Simulation summary

rock-salt EuSe was studied in DFT-HSE06 (remark: without LO-TO splitting), where its highest phonon wavenumber at q = 0 (without LO–TO splitting) equals 119 1/cm. As measured, EuSe (Fm-3m) has a zone-centre TO phonon of 130 cm⁻¹ (cubic, 4.2 K, Raman scattering).
Within vdW-DF2, Mn3O4 (I41/amd) (remark: without LO-TO splitting) is found to have a highest phonon wavenumber at q = 0 (without LO–TO splitting) of 569 1/cm. When Mn3O4 (I41/amd) is measured, the highest zone-centre phonon is 660 cm⁻¹ (tetragonal spinel, single crystal, 300 K, Raman scattering).
FeGdO3 (Pnma) was studied in PBE+D3 (remark: without LO-TO splitting), where its highest phonon wavenumber at q = 0 (without LO–TO splitting) equals 557 1/cm. Measurements on it find a highest zone-centre phonon of 640.5 cm⁻¹ (powder, 80 K, Raman).
2H-Se2W (P63/mmc) was studied in RPBE (remark: it relaxed far from the starting structure; without LO-TO splitting), where its highest phonon wavenumber at q = 0 (without LO–TO splitting) equals 294 1/cm. When it is measured, the highest zone-centre phonon is 310 cm⁻¹ (resonant Raman scattering).
chalcopyrite CuGaS2 (I-42d) was studied in PBEsol, harmonic, on the crystal relaxed again in that (remark: without LO-TO splitting), where its highest phonon wavenumber at q = 0 (without LO–TO splitting) equals 357 1/cm. In experiments on CuGaS2 (I-42d), the highest zone-centre phonon is 372 cm⁻¹ (chalcopyrite, Raman spectroscopy).
Within DFT (LDA), alpha-KLuO8W2 (remark: without LO-TO splitting) is found to have a highest phonon wavenumber at q = 0 (without LO–TO splitting) of 935 1/cm.
Within revPBE+D3, ZrSiS (P4/nmm) (remark: without LO-TO splitting) is found to have a highest phonon wavenumber at q = 0 (without LO–TO splitting) of 384 1/cm. As measured, ZrSiS (P4/nmm) has a highest zone-centre phonon of 347 cm⁻¹ (tetragonal PbFCl-type, single crystal, 300 K, Raman spectroscopy).
Within SCAN, Ti2InC (P63/mmc) (remark: without LO-TO splitting) is found to have a highest phonon wavenumber at q = 0 (without LO–TO splitting) of 642 1/cm.
Within vdW-DF-cx, brucite H2MgO2 (remark: without LO-TO splitting) is found to have a highest phonon wavenumber at q = 0 (without LO–TO splitting) of 3655 1/cm. Experimentally, it has a highest zone-centre phonon of 3698 cm⁻¹ (brucite, powder, FTIR).
Within PET-MAD, harmonic, on a structure that the potential relaxed and DFT didn't, GaP (remark: without LO-TO splitting) is found to have a highest phonon wavenumber at q = 0 (without LO–TO splitting) of 349 1/cm. Measurements on it find a highest zone-centre phonon of 367 cm⁻¹ (zinc blende, Raman spectroscopy).
CoTiO3 (R-3) was studied in vdW-DF-cx (remark: without LO-TO splitting), where its highest phonon wavenumber at q = 0 (without LO–TO splitting) equals 649 1/cm. As measured, it has a highest zone-centre phonon of 693 cm⁻¹ (ilmenite, single crystal, 300 K, polarized Raman scattering).
Within RPBE, rock-salt AgF (remark: without LO-TO splitting) is found to have a highest phonon wavenumber at q = 0 (without LO–TO splitting) of 124 1/cm. In experiments on it, the zone-centre TO phonon is 5.1 THz (NaCl structure).